{"formula": "Lu5In3", "sg": "P63/mcm", "xc": "AM05", "lattice parameter a [angstrom]": 8.775, "c lattice constant [angstrom]": 6.272}
{"formula": "B1 YSb", "xc": "r2SCAN+D4", "lattice parameter a [angstrom]": 6.189, "measured": "a = 6.165 Å (NaCl type)"}
{"formula": "PtPb", "sg": "P63/mmc", "xc": "HSE06+D3", "formation energy per atom [eV per atom]": -0.32, "measured": "formation enthalpy = -69.39 kJ/mol (high-temperature direct synthesis calorimetry)"}
{"formula": "LuCoC2", "sg": "Amm2", "xc": "LAK", "spin magnetic moment of Co [μ_B]": 0.83}
{"formula": "Ba2GdInTe5", "sg": "Cmc21", "xc": "optB86b-vdW", "calculated energy band gap [eV]": 0.54}
{"formula": "dolomite CaMg(CO3)2", "xc": "rVV10", "average volume per atom [Å^3/atom]": 10.8, "measured": "volume = 10.67 Å³/atom (297 K, diffraction)"}
{"formula": "Ba3NiTa2O9", "sg": "P-3m1", "xc": "PBE+U", "spin magnetic moment of Ni [μ_B]": 1.75}
{"formula": "alpha-SrSiO3", "xc": "r2SCAN+D4", "formation energy per atom [eV per atom]": -3.30, "measured": "formation enthalpy = -371.2 kcal/mol (single crystal, 298 K)"}
{"formula": "Er3Al5O12", "sg": "Ia-3d", "xc": "PBE0", "average volume per atom [Å^3/atom]": 10.6, "measured": "volume = 10.78 Å³/atom (293 K, diffraction)"}
{"formula": "CoP2", "sg": "P21/c", "xc": "r2SCAN+D3", "lattice parameter a [angstrom]": 5.490, "b [angstrom]": 5.496, "c lattice constant [angstrom]": 5.559, "unit cell parameter beta [deg]": 114.47, "measured": "a = 5.55, b = 5.54, c = 5.61 Å (powder, on the paper's own axes)"}
{"formula": "LiCuVO4", "sg": "Imma", "xc": "PBEsol", "remark": "in its own antiferromagnetic order", "magnetic moment per atom [μ_B/atom]": 0.00, "measured": "saturation moment per atom = 0.1643 μB (single crystal, in a saturating field, along c, 1.3 K, pulsed-field magnetisation)"}
{"formula": "CsCl-type ScPt", "xc": "r2SCAN+D4", "formation energy per atom [eV per atom]": -1.31, "measured": "formation enthalpy = -209.6 kJ/mol"}
{"formula": "KInSe2", "sg": "C2/c", "xc": "r²SCAN", "average volume per atom [Å^3/atom]": 32.2, "measured": "volume = 31.17 Å³/atom (diffraction)"}
{"formula": "CsCl-type ScRh", "xc": "vdW-DF3-opt2", "average volume per atom [Å^3/atom]": 16.4, "measured": "volume = 16.45 Å³/atom (diffraction)"}
{"formula": "CsBi3Se5", "sg": "Pnma", "case": "r2SCAN+rVV10 optimized structure", "xc": "an optimally tuned hybrid with r2SCAN's spin-orbit coupling", "calculated energy band gap [eV]": 1.01}
{"formula": "PbO", "sg": "P4/nmm", "xc": "revPBE+D3", "lattice parameter a [angstrom]": 4.049, "c lattice constant [angstrom]": 4.864, "measured": "a = 3.975, c = 5.023 Å (diffraction)"}
{"formula": "NaCrSi2O6", "sg": "C2/c", "xc": "HSE06+D3", "shear modulus (isotropic average) [GPa]": 82.5, "isotropic modulus of elasticity E [GPa]": 206, "ν (polycrystalline)": 0.249, "elastic constant C11 [GPa]": 241, "elastic constant C12 [GPa]": 95.7, "elastic constant C13 [GPa]": 62.9}
{"formula": "antiferroelectric orthorhombic PbHfO3", "xc": "HSEsol", "ion-clamped dielectric constant": 5.26}
{"formula": "Sr2(VO)3(SeO3)5", "sg": "Pnma", "xc": "BLYP", "remark": "in its own antiferromagnetic order", "magnetic moment per atom [μ_B/atom]": 0.00}
{"formula": "vacancy-ordered double perovskite Rb2SnBr6", "xc": "HSEsol", "calculated energy band gap [eV]": 2.37}
{"formula": "IrS2", "sg": "Pnma", "case": "structure relaxed at the r²SCAN level", "xc": "PBE0", "calculated energy band gap [eV]": 1.81, "measured": "band gap = 0.9 eV (powder, 300 K, optical absorption)"}
{"formula": "Magnéli phase V4O7", "xc": "HSE06+D3", "spin magnetic moment of V [μ_B]": 1.46}
{"formula": "Ti3O5(OH)2", "sg": "C2/m", "xc": "r2SCAN0", "formation energy per atom [eV per atom]": -2.75}
{"formula": "rock-salt CdO", "xc": "vdW-DF-cx", "remark": "the same as without the splitting, since it is a metal in vdW-DF-cx", "highest zone-center phonon frequency with LO-TO splitting [cm-1]": 260, "measured": "zone-centre LO phonon = 527 cm⁻¹ (cubic)"}
{"formula": "CdI2-type HfTe2", "xc": "r²SCAN", "E_coh [eV per atom]": 4.65}
{"formula": "alpha-Ti3SiC2", "xc": "OFR2", "magnetic moment per atom [μ_B/atom]": 0.00}
{"formula": "GdPd", "sg": "Cmcm", "xc": "PBEsol", "formation energy per atom [eV per atom]": -0.85, "measured": "formation enthalpy = -165 kJ/mol (298 K, high temperature calorimetry)"}
{"formula": "klockmannite CuSe", "sg": "P63/mmc", "xc": "r²SCAN", "formation energy per atom [eV per atom]": -0.19, "measured": "formation enthalpy = -39.5 kJ/mol, or -0.205 eV/atom (298 K)"}
{"formula": "layered LiCoO2", "xc": "PBE+D3", "B0 [GPa]": 158, "measured": "bulk modulus = 149.2 GPa"}
{"formula": "B4C", "sg": "Cm", "xc": "vdW-DF-cx", "formation energy per atom [eV per atom]": -0.12, "measured": "B4C (R-3m): formation enthalpy = -17.1 kcal/mol (298 K)"}
{"formula": "full-Heusler Ru2HfSn", "xc": "PBE", "average volume per atom [Å^3/atom]": 16.7}
{"formula": "marcasite-type OsSb2", "xc": "r2SCAN+D3", "calculated smallest valence-to-conduction band separation at the same k-point [eV]": 0.97}